Simulation summary

orthorhombic Sc3MnB7 (space group Cmcm, #63) by r2SCAN => density of states at the Fermi level 0.30 per eV per atom
hexagonal ScMn6Sn4Ge2 (space group P6/mmm, #191) by r2SCAN => d ln μ/d ln V of the magnetic moment μ 1.02, B 69.6 GPa
tetragonal CoNi5Cu2 (space group I4/mmm, #139) by r2SCAN => number of electrons in occupied 3d states per Co atom 7.7, Co 3d-band center vs. EF (occupied states) -3.33 eV, number of electrons in occupied 3d states per Ni atom 8.8, Ni 3d-band center vs. EF (occupied states) -2.24 eV, number of electrons in occupied 3d states per Cu atom 9.8, Cu 3d-band center vs. EF (occupied states) -2.95 eV
orthorhombic TiOBr (space group Pmmn, #59) by r2SCAN+U+rVV10 => nearest-neighbour Ti–O distance 1.96 angstrom, nearest-neighbour Ti–Br distance 2.56 angstrom
hexagonal CsYO2 (space group P63/mmc, #194) by r2SCAN + SOC => spin splitting ΔEVB 0.00 meV, spin-splitting coefficient αVB 0.00 eV Å, spin splitting ΔCB 0.00 meV, linear spin-splitting coefficient of the conduction band 0.00 eV Å
Pd2Te3 (space group R-3m) by r2SCAN+rVV10 => heat of formation -0.34 eV per atom
orthorhombic Ba2NiRhSn4 (space group Amm2, #38) by r2SCAN => Drude plasma energy ħΩ_p 3.83 eV, root-mean-square Fermi velocity 5.74 ×10⁵ m/s, ρ·λ 20.0 ×10⁻¹⁶ Ω m², lowest Drude plasma frequency 2.87 eV, highest plasma frequency ωp in any direction 4.38 eV, ρ × λ (best axis) 15.6 ×10⁻¹⁶ Ω m²
theta-CuGa2 (space group P4/mmm, #123) by r2SCAN => volume 15.2 Å^3/atom; vs lab value: volume 15.59 Å³/atom (diffraction)